Computed values

As1 B4 P3 (space group #121), temperature: 300 / Boltzmann equation in the hybrid HSE06 / mean lattice thermal conductivity in HSE06 at 300 K 309.5 W/(m K) / lattice thermal conductivity in its worst direction at 300 K by the Boltzmann equation in HSE06 287.81 W/(m K) / ratio of the best direction's lattice thermal conductivity to the worst's at 300 K by the Boltzmann equation in HSE06 1.11 / mean width of the phonons, as a share of their frequency, at 300 K by the Boltzmann equation in HSE06 0.10 % / share of the lattice thermal conductivity that is tunnelling between modes at 300 K by the Boltzmann equation in HSE06 0.00 %
Ba2 Cu1 Mo1 O6 (space group #36), temperature: 300 / Boltzmann equation in the hybrid HSE06 (remark: without scattering by spins) / mean lattice thermal conductivity in HSE06 at 300 K 1.62 W/(m K) / lattice thermal conductivity in its worst direction at 300 K by the Boltzmann equation in HSE06 1.43 W/(m K) / ratio of the best direction's lattice thermal conductivity to the worst's at 300 K by the Boltzmann equation in HSE06 1.23
Ag1 Bi1 S2 (space group #15), temperature: 300 / Boltzmann equation in the hybrid HSE06 / mean lattice thermal conductivity in HSE06 at 300 K 0.62 W/(m K) / lattice thermal conductivity in its worst direction at 300 K by the Boltzmann equation in HSE06 0.52 W/(m K) / ratio of the best direction's lattice thermal conductivity to the worst's at 300 K by the Boltzmann equation in HSE06 1.54 / mean width of the phonons, as a share of their frequency, at 300 K by the Boltzmann equation in HSE06 6.11 % / share of the lattice thermal conductivity that is tunnelling between modes at 300 K by the Boltzmann equation in HSE06 30.19 %; vs measured: Ag1 Bi1 S2 (phase not stated): thermal conductivity = 0.68 W/(m K) (298 K, lattice part, n-type)
Al1 Ge2 P1 (space group #160), temperature: 300 / Boltzmann equation in the hybrid HSE06 / mean lattice thermal conductivity in HSE06 at 300 K 49.3 W/(m K) / lattice thermal conductivity in its worst direction at 300 K by the Boltzmann equation in HSE06 36.83 W/(m K) / ratio of the best direction's lattice thermal conductivity to the worst's at 300 K by the Boltzmann equation in HSE06 1.51 / mean width of the phonons, as a share of their frequency, at 300 K by the Boltzmann equation in HSE06 0.35 % / share of the lattice thermal conductivity that is tunnelling between modes at 300 K by the Boltzmann equation in HSE06 0.17 %
ReAl2Si (space group P42/mnm), temperature: 300 / Boltzmann equation in the hybrid HSE06 / mean lattice thermal conductivity in HSE06 at 300 K 14.4 W/(m K) / lattice thermal conductivity in its worst direction at 300 K by the Boltzmann equation in HSE06 12.32 W/(m K) / ratio of the best direction's lattice thermal conductivity to the worst's at 300 K by the Boltzmann equation in HSE06 1.25 / mean width of the phonons, as a share of their frequency, at 300 K by the Boltzmann equation in HSE06 0.74 % / share of the lattice thermal conductivity that is tunnelling between modes at 300 K by the Boltzmann equation in HSE06 1.51 %
Cs1 O3 Pa1 (space group #148), temperature: 300 / Boltzmann equation in the hybrid HSE06 / mean lattice thermal conductivity in HSE06 at 300 K 2.2 W/(m K) / lattice thermal conductivity in its worst direction at 300 K by the Boltzmann equation in HSE06 0.86 W/(m K) / ratio of the best direction's lattice thermal conductivity to the worst's at 300 K by the Boltzmann equation in HSE06 3.34 / mean width of the phonons, as a share of their frequency, at 300 K by the Boltzmann equation in HSE06 2.60 % / share of the lattice thermal conductivity that is tunnelling between modes at 300 K by the Boltzmann equation in HSE06 8.65 %
spinel MgCo2O4, temperature: 300 / Boltzmann equation in the hybrid HSE06 / mean lattice thermal conductivity in HSE06 at 300 K 73.2 W/(m K) / lattice thermal conductivity in its worst direction at 300 K by the Boltzmann equation in HSE06 73.20 W/(m K) / ratio of the best direction's lattice thermal conductivity to the worst's at 300 K by the Boltzmann equation in HSE06 1.00 / mean width of the phonons, as a share of their frequency, at 300 K by the Boltzmann equation in HSE06 0.38 % / share of the lattice thermal conductivity that is tunnelling between modes at 300 K by the Boltzmann equation in HSE06 1.46 %
Al3 In1 N4 (space group #215), temperature: 300 / Boltzmann equation in the hybrid HSE06 / mean lattice thermal conductivity in HSE06 at 300 K 103.0 W/(m K) / lattice thermal conductivity in its worst direction at 300 K by the Boltzmann equation in HSE06 103.14 W/(m K) / ratio of the best direction's lattice thermal conductivity to the worst's at 300 K by the Boltzmann equation in HSE06 1.00 / mean width of the phonons, as a share of their frequency, at 300 K by the Boltzmann equation in HSE06 0.20 % / share of the lattice thermal conductivity that is tunnelling between modes at 300 K by the Boltzmann equation in HSE06 1.00 %
Cs2 Cu1 P1 (space group #63), temperature: 300 / Boltzmann equation in the hybrid HSE06 / mean lattice thermal conductivity in HSE06 at 300 K 0.53 W/(m K) / lattice thermal conductivity in its worst direction at 300 K by the Boltzmann equation in HSE06 0.46 W/(m K) / ratio of the best direction's lattice thermal conductivity to the worst's at 300 K by the Boltzmann equation in HSE06 1.43 / mean width of the phonons, as a share of their frequency, at 300 K by the Boltzmann equation in HSE06 6.80 % / share of the lattice thermal conductivity that is tunnelling between modes at 300 K by the Boltzmann equation in HSE06 24.00 %
Lu2IBr5 (space group Fdd2), temperature: 300 / Boltzmann equation in the hybrid HSE06 / mean lattice thermal conductivity in HSE06 at 300 K 0.61 W/(m K) / lattice thermal conductivity in its worst direction at 300 K by the Boltzmann equation in HSE06 0.32 W/(m K) / ratio of the best direction's lattice thermal conductivity to the worst's at 300 K by the Boltzmann equation in HSE06 2.57 / mean width of the phonons, as a share of their frequency, at 300 K by the Boltzmann equation in HSE06 3.11 % / share of the lattice thermal conductivity that is tunnelling between modes at 300 K by the Boltzmann equation in HSE06 20.74 %
Be1 Co2 S4 (space group #227), temperature: 300 / Boltzmann equation in the hybrid HSE06 / mean lattice thermal conductivity in HSE06 at 300 K 53.3 W/(m K) / lattice thermal conductivity in its worst direction at 300 K by the Boltzmann equation in HSE06 53.32 W/(m K) / ratio of the best direction's lattice thermal conductivity to the worst's at 300 K by the Boltzmann equation in HSE06 1.00 / mean width of the phonons, as a share of their frequency, at 300 K by the Boltzmann equation in HSE06 0.22 % / share of the lattice thermal conductivity that is tunnelling between modes at 300 K by the Boltzmann equation in HSE06 0.63 %
Na1 Sb1 Zn1 (space group #61), temperature: 300 / Boltzmann equation in the hybrid HSE06 / mean lattice thermal conductivity in HSE06 at 300 K 1.36 W/(m K) / lattice thermal conductivity in its worst direction at 300 K by the Boltzmann equation in HSE06 1.31 W/(m K) / ratio of the best direction's lattice thermal conductivity to the worst's at 300 K by the Boltzmann equation in HSE06 1.11 / mean width of the phonons, as a share of their frequency, at 300 K by the Boltzmann equation in HSE06 3.20 % / share of the lattice thermal conductivity that is tunnelling between modes at 300 K by the Boltzmann equation in HSE06 18.00 %; vs measured: Na1 Sb1 Zn1 (P4/nmm): thermal conductivity = 1.5 W/(m K) (polycrystal, 100% dense, 295 K, less the electrons' part, total less Wiedemann-Franz part)